Simulation summary

cubic boron nitride (BN) [F-43m], at 16 GPa; PBEsol; atomic volume 5.6 Å^3/atom [experimental value: BN (F-43m) at ambient pressure: volume 5.91 Å³/atom (diffraction)]
cubic gold (Au) [Fm-3m]; PW91; atomic volume 18.1 Å^3/atom [experimental value: volume 16.88 Å³/atom (293 K, diffraction)]
tetragonal LaAgSb₂ [P4/nmm], at 4 GPa; PET-OMAD-S (machine-learned potential); atomic volume 24.1 Å^3/atom
CrB-type calcium monosilicide, +1.6% biaxial strain in the (001) plane; optB86b-vdW; atomic volume 23.9 Å^3/atom [experimental value: unstrained CaSi (Cmcm): volume 24.22 Å³/atom (diffraction)]
YPtSb [F-43m]; LDA; atomic volume 22.6 Å^3/atom [experimental value: volume 23.05 Å³/atom (diffraction)]
trigonal TiSiC₂ [P3m1], +2.25% uniaxial strain along [11-20]; r2SCAN; atomic volume 11.8 Å^3/atom
tetragonal KLiTe [P4/nmm]; PBEsol; atomic volume 29.1 Å^3/atom [experimental value: volume 30.12 Å³/atom (diffraction)]
Ru2RhPt [I4/mmm]; SevenNet-l3i5 (machine-learned potential); atomic volume 14.5 Å^3/atom
SiSn [P-6m2], +0.75% biaxial strain in the (0001) plane; PBE; atomic volume 28.6 Å^3/atom
orthorhombic InGaBP₃ [Imm2]; PBEsol; atomic volume 18.4 Å^3/atom
hexagonal YAuGe [P6₃mc]; PBEsol; atomic volume 20.3 Å^3/atom [experimental value: volume 20.52 Å³/atom (diffraction)]
LaCl3 [Fm-3m]; r2SCAN; atomic volume 22.5 Å^3/atom
cubic rubidium sulfide, +0.8% biaxial strain in the (001) plane; MS2; atomic volume 39.2 Å^3/atom [experimental value: unstrained Rb2S (Fm-3m): volume 37.31 Å³/atom (diffraction)]
white tin (tin), +0.8% biaxial strain in the (001) plane; GFN1-xTB (tight binding); atomic volume 22.6 Å^3/atom [experimental value: unstrained Sn (I41/amd): volume 27.05 Å³/atom (diffraction)]
Ti₂CGe MAX phase, +1% biaxial strain in the (0001) plane; r2SCAN; atomic volume 13.5 Å^3/atom
tetragonal Ta₃Ru₂Ga [P4/mmm]; r2SCAN; atomic volume 16.1 Å^3/atom
B1 strontium sulfide, -0.5% uniaxial strain along [001]; optB86b-vdW; atomic volume 27.0 Å^3/atom [experimental value: unstrained SrS (Fm-3m): volume 27.14 Å³/atom (diffraction)]
zinc-blende indium phosphide, -1% uniaxial strain along [111]; LDA; atomic volume 24.9 Å^3/atom [experimental value: unstrained InP (F-43m): volume 25.27 Å³/atom (diffraction)]
rhombohedral carbon (C) [R-3m], -4.5% biaxial strain in the (0001) plane; LDA; atomic volume 8.0 Å^3/atom [experimental value: unstrained C (Fd-3m): volume 5.67 Å³/atom (293 K, diffraction)]
trigonal TiMoC [P3m1]; PBEsol; atomic volume 12.3 Å^3/atom
tetragonal niobium phosphide (NbP) [I4₁md]; PBEsol; atomic volume 15.5 Å^3/atom
rhombohedral calcium nitride hydride (Ca₂NH) [R-3m]; vdW-DF2; atomic volume 16.7 Å^3/atom [experimental value: Ca2NH (Fd-3m): volume 16.28 Å³/atom (293 K, diffraction)]
CsCl-type YZn; PET-OMAD-S (machine-learned potential); atomic volume 21.8 Å^3/atom [experimental value: volume 22.90 Å³/atom (diffraction)]
rock-salt zirconium carbide [Fm-3m]; r2SCAN; atomic volume 13.1 Å^3/atom [experimental value: volume 12.98 Å³/atom (298 K, diffraction)]